First-principles data

crystal & space group & system & theory & calculated direct band gap [eV] & observed \\
\hline
WMoS3Te & P3m1 & - & r2SCAN+rVV10 & 0.878 & - \\
ordered NaBr0.75Cl0.25 & Pm-3m & at 0.5 GPa & DFT (LDA) & 4.093 & - \\
CdBe3O4 & Pm & on the lattice of Be3ZnO4 & GW (G0W0@PBE) & 4.477 & - \\
ScNbO4 & Cmmm & - & rSCAN & 2.667 & ScNbO4 (monoclinic wolframite-type, P2/c): band gap 4.8 eV (powder, UV-vis diffuse reflectance) \\
NbTaCu2O6 & R3 & on the lattice of Na2TaNbO6 & hybrid DFT (HSE06) & 2.444 & - \\
ordered Sn0.5Ge0.5O2 & - & ultrathin sheet & DFT (PBEsol) & 3.160 & - \\
HgCsAs3O6 & R3 & - & r2SCAN+D3(BJ) & 2.310 & - \\
Zr2PbBaO6 & Amm2 & - & DFT (PBE) & 3.403 & - \\
TaScBa2O6 & Pmm2 & - & DFT (PBE) & 1.581 & TaScBa2O6 (Fm-3m): band gap 4.66 eV (powder, diffuse reflectance) \\
BaSrZr2O6 & Cmmm & - & HSE06@PBE & 5.287 & - \\
Cd4Se3Te & P3m1 & -2.4% biaxial strain in the (0001) plane & hybrid DFT (HSE06) & 0.767 & - \\
K4P3Br3 & Cm & at 1.5 GPa & DFT (r2SCAN) & 1.771 & - \\
ordered InSe0.5S0.5 & P6_3mc & at 1 GPa & HSE06@PBE & 1.263 & - \\
2H-CuAlO2 & P6_3/mmc & - & HSE06+D3(BJ)-ATM & 4.316 & - \\
PbSbAsO6 & P312 & - & HSE06@PBE & 3.584 & - \\
AlBP2 & P3m1 & - & DFT (r2SCAN) & 1.211 & - \\
Al4P2AsSb & Pmm2 & - & PBE0@PBE & 1.972 & - \\
BaSrHf2O6 & Imm2 & at 20 GPa & HSE06+D3(BJ)-ATM & 5.694 & - \\
scheelite-type NaO4I & I41/a & - & DFT (PBE) & 1.783 & - \\
In2PAs & P3m1 & +3% biaxial strain in the (0001) plane, other dimensions held & HSEsol & 0.310 & - \\
Sb2AlP2As & P3m1 & - & PW91 & 0.724 & - \\
Cd3SSe2 & Cm & -1.5% uniaxial strain along [001] & vdW-DF-C09 & 0.742 & - \\
Ge3SiO8 & R-3 & -3% biaxial strain in the (10-10) plane & r2SCAN+D3(BJ) & 2.881 & - \\
AlGa6P2As5 & R3m & - & hybrid DFT (HSE06) & 1.707 & - \\